Computed values

- GaPr2 in No. 62: r2SCAN, from the optical spectrum Drude plasma energy ħω_p 2.33 eV
- wurtz-stannite MgCu2SiS4: r2SCAN+U cell volume per atom 18.8 Å³ per atom; vs measured: volume 18.83 Å³/atom (293 K, diffraction)
- PrSbTe in No. 129: r2SCAN, from the optical spectrum Drude plasma energy ħω_p 4.17 eV
- Fe2Sr2LiN3 in No. 15: r2SCAN meta-GGA highest Γ-point phonon frequency without LO–TO splitting 655 1/cm, fraction of the total IR intensity in the strongest line 30 %, I_IR of the most intense line 1367 km/mol per formula unit, total integrated infrared absorption intensity per unit volume 37.90 km/mol per Å³, ν (strongest IR line) 607 1/cm